DFT results

Experimentally, Al0.5Ga0.5N (alloy, P63mc) has an electronic permittivity of 4.4 (film, in the basal plane, infrared ellipsometry). DFT (PBEsol) gives GaAlN2 (P3m1) (+1% biaxial strain in the (0001) plane) a min. optical phonon freq. at Γ (imag. as negative) of 184.2 1/cm, a direction-averaged optical dielectric constant of 5.173, a polarization-averaged long-wavelength refractive index of 2.275 and a Δn (n_e − n_o) of 0.029. DFT (PBEsol) predicts that LaYTe3 (P3m1) has a cell volume per atom of 33.6 A^3/atom. GFN1-xTB (tight binding) gives Ge2Si (I-4m2) (+2% biaxial strain in the (110) plane) a min. optical phonon freq. at Γ (imag. as negative) of 70.33 1/cm. DFT (PBEsol) gives Hg4SeTe2S (P1) a cell volume per atom of 30.8 A^3/atom. DFT (PBEsol) gives WVN2 (C2/c) a DOS near E_F (about ±0.4 eV) of 0.457 states/eV per atom. PBE+D3(BJ) predicts that TaMoSSe3 (P3m1) ((0001)-plane biaxial strain: +1%, cell clamped out of plane) has an average nearest-neighbor distance of 2.525 Å, a min. Ta–1NN distance of 2.464 Å and a largest Ta–ligand distance in the first coordination shell of 2.596 Å. SCAN predicts that Ba2CuCl4I2 (I4/mmm) has a magnetization M of 0.11 μ_B/atom. DFT (PBEsol) gives LiTaO3 (R-3c) (remark: doubtful) a CBM effective mass of 0.61 m₀. DFT (PBE) predicts that SiSn (Cm) (biaxial ε_∥ = -1%, (010) plane) has a cell volume per atom of 27.6 A^3/atom. DFT (PBE) predicts that Sc8InGaAl2N12 (P-1) (-1.5% biaxial strain in the (001) plane) has a lattice constant a of 6.222 Å, a cell length b of 6.223 Å, a c-axis lattice parameter of 8.272 Å, a ρ of 4.944 g/cm3, an average nearest-neighbor distance of 2.169 Å and a min. Ga–1NN distance of 2.162 Å. DFT (r2SCAN) predicts that Ta3VO10 (Pm) has a hole effective mass (harmonic mean over directions) of 2.941 m₀. DFT-LDA predicts that a sheet of TiSe2 has an average nearest-neighbor distance of 2.512 Å, a z_max − z_min of the atomic positions of 3.095 Å, a lattice constant a of 3.428 Å and a ⟨d⟩ from the Se site to its 3 NNs of 2.512 Å. DFT (PBE) gives NiAgAl3 (P3m1) ((0001)-plane biaxial strain: +3.6%, cell clamped out of plane) a DOS near E_F (about ±0.4 eV) of 0.250 states/eV per atom, a total energy per atom referenced to zero strain of 30.66 meV atom⁻¹ and a mean biaxial stress (tension positive) of 7.942 GPa. HSEsol predicts that a sheet of ZnCl2 has an ionisation energy of 8.77 eV. PBEsol0 predicts that In3GaSbAs3 (Pmm2) (biaxial ε_∥ = +2%, (001) plane) has a computed lowest direct bandgap of 0.689 eV. DFT (PBEsol) gives In3GaP4 (R3m) (biaxial ε_∥ = -2.4%, (0001) plane) a lattice constant a of 3.982 Å, a c-axis lattice parameter of 40.63 Å, a ρ of 4.804 g/cm3, an average nearest-neighbor distance of 2.445 Å, a min. P–1NN distance of 2.347 Å and a largest P–ligand distance in the first coordination shell of 2.542 Å. DFT (PBE) predicts that thortveitite-type In2Ge2O7 (under uniaxial strain of +0.8% in the [100] direction) has a CBM effective mass of 0.23 m₀. DFT (PBE) predicts that InAl (R-3m) (remark: without LO-TO splitting) has a highest Γ-point phonon frequency of 193 1/cm. mBJ gives Th2N2Se (I4/mmm) a computed VBM–CBM gap of 2.64 eV. DFT (PBEsol) gives TaNbP2 (Pmm2) a ρ of 8.974 g/cm3, an average nearest-neighbor distance of 2.520 Å, a lattice constant a of 3.287 Å, a cell length b of 3.318 Å, a c-axis lattice parameter of 5.697 Å and a ⟨d⟩ from the P site to its 6 NNs of 2.521 Å. DFT (PBE) gives Ti2Ni2AlP (R3m) a cell volume per atom of 14.7 A^3/atom. revPBE gives Ni4N (P-43m) a DOS near E_F (about ±0.2 eV) of 0.908 states/eV per atom. HSE06@PBE predicts that CaBe2As2 (P-3m1) has a computed VBM–CBM gap of 1.37 eV. DFT (PBEsol) predicts that PtNiAu2 (P2/m) (remark: doubtful) has a DOS near E_F (about ±0.4 eV) of 0.942 states/eV per atom and a spin polarisation near the Fermi level of -13.38 %. DFT (PBE) predicts that an atomically thin sheet of MoSeTe (uniaxially strained in-plane by +2.4%, normal to a shortest lattice vector) has a total energy per atom referenced to zero strain of 4.869 meV atom⁻¹ and an in-plane uniaxial stress (+ tensile, − compressive) of 1.946 N/m. DFT (PBEsol) predicts that TiSiO4 (Cmmm) has a CBM effective mass of 0.82 m₀. DFT (PBE) gives an atomically thin sheet of ZrTe2 (uniaxially strained by +0.5% along a shortest lattice vector) an electron work function of 4.89 eV. DFT (PBE) gives an atomically thin sheet of HfSe2 an electron affinity of 5.55 eV. LDA (VWN) predicts that WCrN2 (P3m1) (at the lattice parameters of WMoN2) has a magnetization M of 0.45 μ_B/atom. DFT (PBEsol) predicts that WTi3Si4 (Pmm2) (biaxial ε_∥ = +1%, (010) plane) has a cell volume per atom of 14.7 A^3/atom. DFT (PBE) predicts that Tl3AsS3 (R3m) (under an applied pressure of 1 GPa) has a hole effective mass (harmonic mean over directions) of 0.446 m₀. HSE06@PBE predicts that Al2SeS (R3m) has a computed lowest direct bandgap of 3.241 eV.